First-principles data

We ran DFT-PBEsol on O₂Si (C222₁) (biaxially strained by -4.5% in the (100) plane) and found that its volume per atom is 13.8 Å³ per atom. In experiments on unstrained O2Si (C2221), the volume is 15.08 Å³/atom (diffraction). When cubic O₃SnSr (Pm3̄m) is calculated with DFT-PBEsol, the volume per atom is 13.9 Å³ per atom. When O3SnSr (Pnma) is measured, the volume is 13.13 Å³/atom (diffraction). We ran rigid-ion Morse (force field) on NiO₆Ti₂Zn (R3) (under uniaxial strain of -1% in the [11̄00] direction) and found that its volume per atom is 10.3 Å³ per atom. We ran DFT-PBE on Ag (P6/mmm) and found that its volume per atom is 18.2 Å³ per atom. When Ag (Fm-3m) is measured, the volume is 16.87 Å³/atom (diffraction). We ran DFT-PBEsol on MnP-type GeNi (under uniaxial strain of +0.8% in the [100] direction) and found that its volume per atom is 13.1 Å³ per atom. In the lab, unstrained GeNi (Pnma) shows a volume of 13.40 Å³/atom (diffraction). We ran DFT (r2SCAN) on diamond-cubic Ge and found that its volume per atom is 22.8 Å³ per atom. Experimentally, Ge (Fd-3m) has a volume of 22.63 Å³/atom (298 K, diffraction). We ran GFN1-xTB (tight binding) on rhombohedral Bi2Se3 (R-3m) and found that its volume per atom is 25.7 Å³ per atom. In experiments on it, the volume is 28.38 Å³/atom (diffraction). When HfSi₄Ta₃ (Pmmm) is calculated with PET-OMAD-S (machine-learned potential), the volume per atom is 15.8 Å³ per atom. When BiCa₂CuO₄ (P4/mmm) is calculated with MACE-MPA-0 (machine-learned potential), the volume per atom is 14.7 Å³ per atom. We ran PET-MAD-S 1.6 (machine-learned potential) on Mg₂O₆SnTi (R3) (biaxially strained by -2.4% in the (101̄0) plane) and found that its volume per atom is 10.4 Å³ per atom. We ran PBE+U on Cs₂F₉Ni₃Rb (P6₃/mmc) and found that its volume per atom is 15.5 Å³ per atom. When Si₂Sn (P6/mmm) is calculated with MACE-MPA-0 (machine-learned potential), the volume per atom is 20.7 Å³ per atom. We ran PET-OMAD-S (machine-learned potential) on ordered Zr₀.₈Hf₀.₂O₂ (R3̄m) (biaxially strained by -1% in the (0001) plane) and found that its volume per atom is 10.7 Å³ per atom. When O₃W (Cmcm) is calculated with DFT-PBE, the volume per atom is 14.4 Å³ per atom. When O3W (P21/c) is measured, the volume is 13.24 Å³/atom (diffraction). When Bi₂Ge₂Te₅ (Cm) is calculated with DFT-PBE, the volume per atom is 33.5 Å³ per atom. When Cl₆CrK₃Na (R3̄m) (at 8 GPa) is calculated with DFT (r2SCAN), the volume per atom is 22.4 Å³ per atom. When C₂GaTa (P3m1) is calculated with DFT-PBE, the volume per atom is 13.8 Å³ per atom. We ran PBE+D3 on Cd₂IP (R3m) (biaxially strained by -0.5% in the (0001) plane) and found that its volume per atom is 31.2 Å³ per atom. We ran DFT-PBE on Zn6SnPbO2 (Fm-3m) and found that its volume per atom is 16.8 Å³ per atom. We ran DFT-PBEsol on Co₆InN₂Sc (P4/mmm) (biaxially strained by -2% in the (001) plane) and found that its volume per atom is 10.6 Å³ per atom. We ran DFT-PBEsol on O₂Ti (P3₂21) (biaxially strained by +1.6% in the (0001) plane) and found that its volume per atom is 19.9 Å³ per atom. In experiments on unstrained O2Ti (P42/mnm), the volume is 10.39 Å³/atom (diffraction). When W2Co2CuAl3 (Pmmm) (+0.75% biaxial strain in the (100) plane) is calculated with DFT-PBE, the volume per atom is 13.5 Å³ per atom. When Fe₃Sn (Fm3̄m) is calculated with MACE-MPA-0 (machine-learned potential), the volume per atom is 13.7 Å³ per atom. Experimentally, Fe3Sn (P63/mmc) has a volume of 13.98 Å³/atom (diffraction). We ran MACE-MPA-0 (machine-learned potential) on K₂NbO₆Ta (Fm3̄m) and found that its volume per atom is 13.2 Å³ per atom. When CsPbClBr2 (P4/mmm) (at 1.5 GPa) is calculated with DFT-PBE, the volume per atom is 38.7 Å³ per atom. We ran PET-OMat-S (machine-learned potential) on ordered Sn₀.₇₅Si₀.₂₅O₂ (C2/m) and found that its volume per atom is 11.3 Å³ per atom. When M'-DyO₄Ta (biaxially strained by +2% in the (010) plane) is calculated with DFT-PBEsol, the volume per atom is 12.5 Å³ per atom. When unstrained DyO4Ta (P2/c) is measured, the volume is 12.36 Å³/atom (diffraction). We ran SevenNet-l3i5 (machine-learned potential) on GeMgO₆Ti₂ (R3) and found that its volume per atom is 11.4 Å³ per atom. We ran DFT-PBE on As₄Co₂V₉ (P4/mbm) and found that its volume per atom is 13.7 Å³ per atom. When Ga₃LuO₆ (Cm) (biaxially strained by +2.4% in the (010) plane) is calculated with DFT-PBE, the volume per atom is 12.5 Å³ per atom. We ran DFT (r2SCAN) on Ba₂CaO₉Ti₃ (Cmmm) and found that its volume per atom is 12.3 Å³ per atom. When TaNbC2 (Cm) is calculated with PET-OMat-S (machine-learned potential), the volume per atom is 11.3 Å³ per atom.